AgNiSc2 (#123) was studied in PBEsol+SOC, where its density of states within about 0.2 eV of the Fermi energy equals 0.788 states/eV per atom. AuCuSe4SnZn (#82) was studied in PBEsol, where its volume equals 24.0 A^3/atom. Within BEEF-vdW, As4GaIn4P (#44) is found to have a ΔEf of -0.23 eV atom⁻¹. Within HISS+SOC, Al4As4GaInP2 (#8) (in the InGaAl4P2Sb4 lattice) is found to have a calculated Eg of 1.63 eV. Ag2PSr (#119) was studied in r²SCAN, where its calculated Eg equals 0.00 eV. BrH3Sr2 (#164) was studied in HSE06, where its θD from elastic constants equals 301.0 K. VMo (P4/nmm) (2 + 2 superlattice) was studied in PBEsol, where its volume equals 14.1 A^3/atom. GeO4Sn (#65) ((001) in-plane biaxial strain of -1.5%) was studied in B1WC, where its calculated lowest direct band-gap energy E_dir equals 2.799 eV. Within r2SCAN+rVV10, SnMo4S3Se7 (P3m1) (remark: without LO-TO splitting) is found to have an ω_max(Γ) of 351 1/cm. Within PBEsol, WPt2In (P4/mmm) is found to have a volume of 16.2 A^3/atom. Ge3Si5 (#121) was studied in QSGW, where its calculated Eg equals 1.07 eV. Within TPSSh, CdZn4S5 (R3m) is found to have a calculated lowest direct band-gap energy E_dir of 2.489 eV. In the lab, CdZn4S5 (alloy, F-43m) shows a band gap of 3.25 eV (film, 190 nm, optical absorption). Within PET-MAD-S 1.6 (machine-learned potential), SSeSn5Te3 (#8) is found to have a volume of 30.5 A^3/atom. Within HSE06, Cu3GeS4 (I-42m) is found to have a calculated Eg of 0.00 eV. Within r²SCAN, Au8HfW (#65) is found to have a density of states within about 0.2 eV of the Fermi energy of 0.466 states/eV per atom. CGeSi10 (#156) ((11-20) in-plane biaxial strain of +0.75%) was studied in GFN1-xTB (tight binding), where its volume equals 20.4 A^3/atom. InPS4 (#82) (uniaxial [001] strain of +0.5%) was studied in PBEsol, where its volume equals 23.8 A^3/atom. Measurements on unstrained InPS4 (I-4) find a volume of 23.87 Å³/atom (diffraction). Within HSE06, HgS2Zn (#31) ((001) in-plane biaxial strain of +0.75%) is found to have a calculated Eg of 1.51 eV. Within r2SCAN+SOC, HgNa2S2Se2Si (#42) is found to have an average electron effective mass of 0.22 m0. InGaAl2N4 (R3m) (-2.4% biaxial strain in the (0001) plane) was studied in LDA, where its calculated lowest direct band-gap energy E_dir equals 1.005 eV. Within r²SCAN, BGa3In2Sb6 (#25) (remark: metallic, and in good metals electrons carry most of the heat; the lattice part leaves out scattering by electrons, so may be too high) is found to have a lowest zone-center optical phonon frequency (negative if imaginary) of 32.75 1/cm, a Tr(κL)/3 at room temperature of 8.592 W m⁻¹ K⁻¹ and a κl,avg (300 K, no isotope scattering) of 8.707 W m⁻¹ K⁻¹. IrLa2 (#58) was studied in r2SCAN+SOC, where its density of states within about 0.4 eV of the Fermi energy equals 0.839 states/eV per atom. Cu2TeS (Cmc21) was studied in AM05, where its volume equals 19.8 A^3/atom. Rb2AuCl (Cmcm) was studied in PBEsol, where its isotropic shear modulus μ (Hill approximation) equals 7.72 GPa, its VRH-averaged elastic modulus E equals 19.80 GPa, its polycrystalline Poisson's ratio ν (Hill average) equals 0.283, its speed of sound (longitudinal, polycrystalline) equals 2.322 km s⁻¹ and its polycrystalline transverse sound velocity equals 1.278 km s⁻¹. Within r²SCAN, VAu (P4/nmm) (on the lattice of TiAu) is found to have a calculated Eg of 0.00 eV. Within PBEsol, NaLiCu2S2 (Imm2) is found to have a speed of sound (longitudinal, polycrystalline) of 4.676 km s⁻¹, a polycrystalline transverse sound velocity of 2.393 km s⁻¹ and a θD from elastic constants of 315.8 K. BaGa2SiZn (#119) was studied in optB88-vdW, where its density of states within about 0.2 eV of the Fermi energy equals 0.304 states/eV per atom. Ag3CuIn2 (#10) was studied in HSE06, where its density of states within about 0.2 eV of the Fermi energy equals 0.257 states/eV per atom. Within AM05+SOC, La2Rh (#166) is found to have a calculated Eg of 0.00 eV. GaIn4N6Y (#12) (in the ScIn4GaN6 lattice) was studied in optPBE-vdW, where its calculated lowest direct band-gap energy E_dir equals 0.477 eV. Within HSE06, BrI3InKRb2 (#6) is found to have a ΔEf of -1.47 eV atom⁻¹. Within MACE-MPA-0 (machine-learned potential), VCrC (P3m1) is found to have an elastic modulus C44 of 83.39 GPa, a polycrystalline Poisson's ratio ν (Hill average) of 0.320, a speed of sound (longitudinal, polycrystalline) of 8.269 km s⁻¹, a polycrystalline transverse sound velocity of 4.258 km s⁻¹ and a θD from elastic constants of 653.1 K.